cubic lead titanium oxide, at 10 GPa by HSE06 → calculated electronic band gap 2.62 eV
cubic double perovskite strontium magnesium molybdenum oxide, at 7.5 GPa by PBE0@PBE → calculated electronic band gap 4.58 eV [experiment: Sr2MgMoO6 (I4/m) at ambient pressure: band gap 2.7 eV (powder, diffuse reflectance)]
lanthanum oxide chloride (LaOCl) in P4/nmm by PBE → calculated electronic band gap 4.15 eV
Si5GeN8 in Pm, +1.5% biaxial strain in the (001) plane, other dimensions held by HSE06@PBE → calculated electronic band gap 5.12 eV
wurtzite GaAs in P63mc, +2.4% biaxial strain in the (0001) plane by LDA → calculated electronic band gap 0.20 eV [experiment: unstrained GaAs (zincblende, F-43m): band gap 1.42 eV (298 K)]
CdGeSTe in R3m by HSE06 → calculated electronic band gap 0.61 eV
Hf2TiMoSi4 in Pm, -2% biaxial strain in the (001) plane by r²SCAN → calculated electronic band gap 0.00 eV
LiPbAlP2 in Pmmm, on the lattice of LiPbAlAs2 by PBE → calculated electronic band gap 0.00 eV
GeSi2N4 in Pm, +1% uniaxial strain along [010] by HSE06+D3(BJ) → calculated electronic band gap 5.28 eV
GaBNP in P3m1 by GW (G0W0 from PBE) → calculated electronic band gap 1.32 eV
SnSSe in P-3m1 by HSEsol → calculated electronic band gap 1.16 eV [experiment: SnSSe (alloy, P-3m1): band gap 1.59 eV (nanostructure, diffuse reflectance)]
molybdenum(IV) selenide (MoSe2), atomically thin sheet, +0.5% biaxial strain in its plane by RPBE → calculated electronic band gap 1.30 eV
cubic strontium hafnium oxide, -0.8% uniaxial strain along [110] by optB88-vdW → calculated electronic band gap 3.85 eV [experiment: unstrained SrHfO3 (cubic perovskite, Pm-3m): band gap 6.1 eV]
ordered WSe0.5Te1.5, atomically thin sheet by PW91 → calculated electronic band gap 1.24 eV
MgGeTe3 in Pm, -1.2% biaxial strain in the (001) plane by PBE0 (remark: doubtful: the step to a band edge, which was taken from another method's bands, may not hold here) → calculated electronic band gap 1.41 eV
YInN2 in P4/nmm, on the lattice of ScInN2 by r²SCAN → calculated electronic band gap 0.98 eV